{"compound": "Li2MoO6Zr", "space_group": "R3", "method": "PBEsol", "remark": "doubtful", "m_h* (harmonic average over directions) [m_0]": 2.816}
{"compound": "BCCa3Mn7", "space_group": "P-3m1", "method": "PBE", "magnetic moment per atom [μB per atom]": 1.25}
{"compound": "MgCdZnTe3", "space_group": "P3m1", "system": "+1% biaxial strain in the (0001) plane", "method": "PBE", "volume [Å^3/atom]": 33.8}
{"compound": "CaCd2P2", "space_group": "P-3m1", "system": "at 6 gigapascals", "observed": "CaCd2P2 (P-3m1) at ambient pressure: band gap 1.58 eV (powder, photoluminescence)", "method": "LDA", "computed direct gap E_g,dir [eV]": 1.027}
{"compound": "18H-CSi", "system": "(11-20) biaxial strain, ε = +1%", "method": "PET-MAD-S 1.6 (machine-learned potential)", "strain energy per atom [meV atom⁻¹]": 3.225, "half-trace of the in-plane stress tensor (compression negative) [GPa]": 4.932}
{"compound": "Co3Fe2Ni3", "space_group": "P-4m2", "system": "(001) biaxial strain, ε = +0.5%", "method": "LDA", "relative change in the (001) interplanar spacing [%]": -0.598}
{"compound": "AuCuSn2", "space_group": "Imm2", "method": "PBEsol", "formation energy per atom [eV/atom]": -0.13}
{"compound": "Al5BN6", "space_group": "R32", "method": "PBE0", "computed direct gap E_g,dir [eV]": 5.618}
{"compound": "FeSi2Zr", "space_group": "Immm", "method": "PBE", "volume [Å^3/atom]": 14.3}
{"compound": "BaFe2P2I2", "space_group": "Immm", "system": "spins alternating (110) planes", "method": "PBEsol", "maximum local spin moment [μ_B]": 1.913, "E − E_FM (reference started ferromagnetic) [meV per Fe atom]": -47.08}
{"compound": "β′-NbRu", "system": "+0.5% strain applied along the [110] axis", "observed": "unstrained NbRu (P4/mmm): volume 15.21 Å³/atom (diffraction)", "method": "PBE", "volume [Å^3/atom]": 16.1}
{"compound": "CN5Nb5Zr", "space_group": "P4mm", "method": "MACE-MPA-0 (machine-learned potential)", "formation energy per atom [eV/atom]": -1.02}
{"compound": "Al2AsP", "space_group": "R3m", "system": "(0001) plane strained biaxially by +2.4%, remaining dimensions unchanged", "method": "GFN1-xTB (tight binding)", "lowest ω_opt(Γ) (< 0 if imaginary) [cm⁻¹]": 71.85}
{"compound": "BeClMnP", "space_group": "Cm", "method": "LDA", "maximum local spin moment [μ_B]": 4.060}
{"compound": "antifluorite Mg2Sn", "observed": "volume 25.80 Å³/atom (diffraction)", "method": "r²SCAN+D3(BJ)", "volume [Å^3/atom]": 25.2}
{"compound": "C2HfO8Zr", "space_group": "I-4m2", "system": "at 1.5 gigapascals", "method": "PW91", "m_h* (harmonic average over directions) [m_0]": 2.165}